DFT results

L12 Co₃Nb, uniaxially strained by +0.8% along [001] | PET-MAD-S 1.6 (machine-learned potential) | E(ε) − E(0): 0.631 meV per atom | stress along the uniaxial loading direction (positive for tension): 2.202 GPa
Ti3VO8 (Immm), -1.5% biaxial strain in the (100) plane | GGA-PBEsol | density of states within about 0.4 eV of the Fermi energy: 0.299 states/eV per atom | spin polarization ratio near the Fermi energy: 81.40 % | largest on-site spin moment: 0.844 μ_B | E(ε) − E(0): 5.874 meV per atom | mean in-plane stress σ_∥ (positive = tensile): -5.871 GPa
antiperovskite InNSc₃ (Pm3̄m), external pressure of 6 GPa | WC | density of states within about 0.2 eV of the Fermi energy: 0.435 states/eV per atom
Nb-Ag compound NbAg₃ (Fm3̄m) | WC | calculated energy gap: 0.00 eV
Pt7In (Fm-3m) | MS1 (remark: doubtful) | density of states within about 0.2 eV of the Fermi energy: 1.051 states/eV per atom
AsCdI (P2₁/m), (001) plane strained biaxially by -1.5% | TASK | density of states within about 0.2 eV of the Fermi energy: 0.166 states/eV per atom
Cr3Si-type PtV₃ | GGA-PBEsol | V/N: 13.4 Å³/atom; vs experimental value: volume 13.89 Å³/atom (diffraction)
As₃Ga₄InSb₂ (Imm2) | MACE-MPA-0 (machine-learned potential) | B_0: 51 GPa
gadolinium cobalt germanide (GdCoGe₃) (Pmn2₁) | LDA+U | calculated energy gap: 0.00 eV
Ag-Ni-In compound Ag₁₂NiIn₃ (P4/mmm), uniaxially strained by +1.2% along [001] | r²SCAN | ⟨ε_⊥⟩: -0.511 %
K-Li-La-Bi compound KLi₂LaBi₂ (P3̄m1) | r²SCAN | calculated energy gap: 0.91 eV
strontium manganese nitride (Sr₃MnN₃) (P6₃/m), magnetic moments reversed on every other (0001) plane | r²SCAN | V/N: 19.2 Å³/atom
W3Co3Pt2 (Pmm2) | GGA-PBEsol | net magnetization: 0.53 μB per atom
Pb4GeSTe4 (I4mm) | r²SCAN | V/N: 32.9 Å³/atom
magnesium zinc selenide (MgZnSe₂) (P4/mmm) | SevenNet-0 (machine-learned potential) | lowest q = 0 optical phonon frequency ν_opt (minus sign if imaginary): 18.52 cm-1
silver uranium fluoride (Ag₂UF₆) (P6̄2m) | PBEsol+U | B_0: 75 GPa
cubic Laves phase Cr₂Ta | r²SCAN | V/N: 13.6 Å³/atom; vs experimental value: Cr2Ta (P63/mmc): volume 14.11 Å³/atom (diffraction)
Mn-Co-Al compound Mn₂Co₃Al (Cmmm) | r²SCAN (remark: doubtful: it includes the strain energy of another functional's geometry) | ΔH_f: -0.30 eV per atom
Cu-Al compound Cu₂Al (Immm) | OFR2 | V/N: 12.2 Å³/atom
Mg4SiGeO8 (F-43m) | GGA-PBEsol | calculated energy gap: 3.88 eV
NOSb (I2₁2₁2₁) | AM05 | calculated energy gap: 1.29 eV
niobium manganese gallium carbide (NbMnGaC) (P6̄m2) | PET-OMat-S (machine-learned potential) | lowest q = 0 optical phonon frequency ν_opt (minus sign if imaginary): 84.50 cm-1
AsBa₄BrTe₂ (I4/mmm) | WC | V/N: 39.9 Å³/atom
cobalt copper oxide (CoCuO₄) (I4₁md) | HSE03 | net magnetization: 0.42 μB per atom